Computed values

Q: What does HSE06@PBE give for Hf2ZrO6 (Immm) (at 9 GPa)?
A: The calculated smallest direct gap is 5.595 eV.

Task: estimate the r2SCANh result for Sr2ScNbO6 (I4/m) (+3% uniaxial strain along [100]).
Answer: calculated smallest direct gap 4.222 eV

Experimentally, O2Ti (anatase, I41/amd) has a smallest direct gap of 3.5 eV.
Task: estimate the HSE06 result for O2Ti (P6222).
Answer: calculated smallest direct gap 5.093 eV

Q: What does r2SCAN+D3(BJ) give for BiSbTe3 (Cm) (remark: doubtful: the gap is so narrow that the bands may be crossed or inverted)?
A: The calculated smallest direct gap is 0.366 eV.

Q: What does HSEsol give for Cs2F6Pd (Fm-3m)?
A: The calculated smallest direct gap is 4.578 eV.

Q: What does HSE06 give for AgKO (F-43m)?
A: The calculated smallest direct gap is 0.901 eV.

Task: estimate the GLLB-SC result for GeN4Si2 (Pm) ((010) biaxial strain, ε = -0.75%).
Answer: calculated smallest direct gap 5.697 eV

Q: What does HSE06 give for CKO2 (Pbam) (shear strain of +3% between the [010] and [001] directions)?
A: The calculated smallest direct gap is 4.478 eV.

Q: What does PBE0 give for In2GaAlO6 (R3) (at 2.5 GPa)?
A: The calculated smallest direct gap is 4.391 eV.

Q: What does TPSS give for tetragonal PbTiO3 (P4mm)?
A: The calculated smallest direct gap is 2.420 eV.

In experiments on O2Si (P42/mnm), the optical gap is 8.75 eV (single crystal, 290 K, optical absorption threshold).
Task: estimate the PBE0@PBE result for rutile-type O2Si.
Answer: calculated smallest direct gap 8.438 eV

Experiment gives GaInO3 (C2/m) a band gap of 3.3 eV (β-Ga2O3 type, approximate).
Task: estimate the optB86b-vdW result for GaInO3 (C2/m).
Answer: calculated smallest direct gap 1.491 eV